Simulation summary

Within r2SCAN+U+rVV10, I3 Li1 V1 [P6$_3$22] is found to have a formation energy of -0.97 eV/atom. N1 Pb1 Sr3 [Pm$\bar{3}$m] was studied in r2SCAN, where its formation energy equals -0.76 eV/atom. Within r2SCAN+U+rVV10, Ba1 Co2 O3 [Imm2] is found to have a formation energy of -1.71 eV/atom. Within r2SCAN, H7 La1 Mg2 [P4$_1$2$_1$2] is found to have a formation energy of -0.30 eV/atom. Within PBE, Ca1 Ir4 Zr1 [F$\bar{4}$3m] is found to have a formation energy of -0.57 eV/atom. Within r2SCAN, Sr3BiMnF5 [P4/nmm] is found to have a formation energy of -3.30 eV/atom. FeBe4Al [F-43m] was studied in PBE, where its formation energy equals -0.23 eV/atom. half-Heusler ZrCoBi was studied in PBE, where its formation energy equals -0.43 eV/atom. Within r2SCAN+U, F4 Li1 Ni1 [P2$_1$/c] is found to have a formation energy of -2.34 eV/atom. Within r2SCAN+D4, (C$_4$H$_6$O$_2$)(Br$_2$) [P$\bar{1}$] is found to have a formation energy of -0.32 eV/atom. I2 Ra2 S1 [P$\bar{3}$m1] was studied in r2SCAN, where its formation energy equals -2.05 eV/atom. RbNaPtC2 [P-3m1] was studied in r2SCAN+rVV10, where its formation energy equals -0.04 eV/atom. Co1 Fe1 Pt1 [P$\bar{3}$m1] was studied in r2SCAN, where its formation energy equals -0.13 eV/atom. Au6 Cu1 Tm1 [Fm$\bar{3}$m] was studied in r2SCAN, where its formation energy equals -0.27 eV/atom. Within r2SCAN, Mn11Fe8CoB19 [P1] is found to have a formation energy of -0.36 eV/atom. Within r2SCAN, Co4 Fe3 Si1 [P4/nmm] is found to have a formation energy of -0.31 eV/atom. O6 Ta3 V1 [P$\bar{1}$] was studied in PBE, where its formation energy equals -2.38 eV/atom. Within r2SCAN+rVV10, Cu2 F12 Sr5 [C222] is found to have a formation energy of -3.58 eV/atom. Within r2SCAN, Li1 Nb1 O6 Te1 [R3] is found to have a formation energy of -2.00 eV/atom. Within r2SCAN, Al2 Ca4 Ir3 Rh3 [P$\bar{6}$m2] is found to have a formation energy of -0.64 eV/atom. KPdBr3 [Pnma] was studied in r2SCAN, where its formation energy equals -1.04 eV/atom. Within HSE06, F3 Mn1 [C2/c] is found to have a formation energy of -2.73 eV/atom. Experimentally, it has a formation enthalpy of -1071 kJ/mol (298.15 K). defect chalcopyrite CdAl$_2$Te$_4$ [I$\bar{4}$] was studied in r2SCAN+rVV10, where its formation energy equals -0.55 eV/atom. K1 Mg1 O4 P1 [I$\bar{4}$] was studied in r2SCAN, where its formation energy equals -2.68 eV/atom. Within r2SCAN, norsethite-type BaFe(CO$_3$)$_2$ [R$\bar{3}$m] is found to have a formation energy of -1.93 eV/atom. Bi2 Hg1 Se4 [C2/m] was studied in r2SCAN+rVV10, where its formation energy equals -0.35 eV/atom. Within r2SCAN, LaOF [P4/nmm] is found to have a formation energy of -4.04 eV/atom. When LaOF (R-3m) is measured, the formation enthalpy is -1211 kJ/mol (powder, 298 K, oxide melt drop solution calorimetry). Ca1 O4 V2 [Fddd] was studied in r2SCAN+U, where its formation energy equals -2.73 eV/atom. Within r2SCAN+rVV10, C1 Cl1 Y1 [C2/m] is found to have a formation energy of -1.54 eV/atom. Bi1 La1 Rh1 [Pnma] was studied in r2SCAN, where its formation energy equals -0.86 eV/atom. double perovskite Ca$_2$MnReO$_6$ was studied in PBE, where its formation energy equals -2.21 eV/atom. Within r2SCAN, Pb1 Th1 [Cmcm] is found to have a formation energy of -0.43 eV/atom.